compound  symmetry  case  experimental value  functional  result
K2TeO4  I4/mmm  -  -  SevenNet-l3i5 (machine-learned potential)  second-order elastic constant C44 18.10 GPa; Voigt-Reuss-Hill Poisson ratio ν_VRH 0.224; longitudinal sound speed in the polycrystalline material 5.054 km/s; vt (polycrystal) 3.013 km/s; Debye characteristic temperature from elastic data 395.6 K
PdTe2  P-3m1  +2% uniaxial strain along [11-20]  -  r²SCAN  N(E) within ~0.2 eV of EF 0.463 states/eV per atom; Fermi-surface average of vF 6.463 10⁵ m/s; strain-induced change in total energy 2.633 meV per atom; longitudinal stress in uniaxial tension (+) or compression (−) 1.699 GPa
Lu2PdZnO6  R-3  -  -  MACE-MPA-0 (machine-learned potential)  bulk modulus B 132 GPa
BaSrMgMoO6  F-43m  at 20 GPa  -  DD-r2SCANH  calculated lowest direct bandgap 4.398 eV
Nb5Ni  Cmmm  pressure: 15 GPa  Nb5Ni (Fd-3m) at ambient pressure: volume 16.44 Å³/atom (diffraction)  vdW-DF3-opt1  volume 15 Å³/atom
Ti3NbAl4  C2/m  -  -  HSE06  calculated band-gap energy 0.0 eV
LaNiGe3  I4mm  -  -  r2SCAN+rVV10  calculated band-gap energy 0.0 eV
Ag2SiSe3  P2_1/c  uniaxial strain ∥ [010]: -3.6%  -  GGA-PBEsol  softest optical mode frequency at q = 0 (negative if unstable) 25.45 cm⁻¹